DFT results

1. rhombohedral LuSbO3 (R3m): DD-r2SCANH calculated band gap 5.75 eV
2. trigonal Ca3Se2Te (P-3m1), at 3 GPa: WC calculated band gap 1.33 eV
3. KLiMg2Bi2 (P4mm): evGW0@r2SCAN calculated band gap 1.12 eV
4. tetragonal NaCaP (P4/nmm): PBEsol+SOC calculated band gap 1.29 eV
5. scheelite LuNbO4, +0.5% biaxial strain in the (001) plane: r2SCAN+D3(BJ)-ATM calculated band gap 4.20 eV
6. hexagonal Sc2TeSeH2 (P-6m2): HISS calculated band gap 1.71 eV
7. La2Cu2Sn (Cmmm): HSE06 calculated band gap 0.00 eV
8. monoclinic Pt6SiGe3 (C2/m): HSE06 calculated band gap 0.00 eV
9. rhombohedral GaAlN2 (R-3m): r2SCAN-L calculated band gap 2.67 eV
10. trigonal La3Sb2Se (P-3m1): WC calculated band gap 0.00 eV
11. tetragonal InLaCuGa2 (I-4m2): HSE06 calculated band gap 0.00 eV
12. hexagonal Hf5TiS6 (P-62m): PBEsol calculated band gap 0.00 eV
13. 1T-HfSe2 (P-3m1): HSE06+D3(BJ) calculated band gap 1.16 eV [lab value: band gap = 1.1 eV]
14. hexagonal TiNbCAs (P-6m2): HSE06 calculated band gap 0.00 eV
15. rhombohedral Mg3AlGaSe6 (R3m), +3% uniaxial strain along [1-100]: HISS+SOC calculated band gap 0.72 eV
16. trigonal MgZn5Se4Te2 (P3m1): PBEsol+U calculated band gap 0.83 eV
17. Pt6AuSb (Fm-3m): HSE06 calculated band gap 0.00 eV
18. Mg2SnO4 (Pbam): HSE06 calculated band gap 4.70 eV
19. orthorhombic Sr4Au4As3P (Imm2): r2SCAN calculated band gap 0.44 eV
20. TaRuBi (F-43m): DSH calculated band gap 1.21 eV
21. Ag2AlBS4 (I-4), +0.75% biaxial strain in the (001) plane: mTASK calculated band gap 3.61 eV
22. monoclinic Al4BNPAs3 (Cm): PBEsol calculated band gap 0.00 eV
23. cubic Ba2AuAs (Fm-3m), on the lattice of Ba2AuSb: HSE06 calculated band gap 0.95 eV
24. tetragonal ZrMoN (P4/nmm), -0.5% uniaxial strain along [110]: HSE06 calculated band gap 0.00 eV
25. tetragonal NaIn3P2Te2 (P-4m2), on the lattice of AgIn3P2Te2: HISS+SOC calculated band gap 1.77 eV
26. cubic GaN, -1.5% uniaxial strain along [111]: WC calculated band gap 1.52 eV [lab value: unstrained GaN (zincblende, F-43m): band gap = 3.3 eV (0 K, direct)]
27. trigonal Sr2H2O2ClBr (P3m1): r2SCAN calculated band gap 5.15 eV
28. trigonal Pb5SnSe3Te3 (P3m1): HSE06 calculated band gap 0.77 eV
29. orthorhombic BAl3P3As (Pmm2): PBEsol calculated band gap 0.65 eV
30. trigonal Se (P3121), -2% biaxial strain in the (0001) plane: HSE06+D3(BJ) calculated band gap 1.43 eV [lab value: unstrained Se (P3121): band gap = 1.8 eV (298 K)]
31. trigonal KRhS2 (P-3m1): revM06 calculated band gap 3.96 eV
32. orthorhombic AgAuCuNbTe4 (P222): TASK calculated band gap 1.23 eV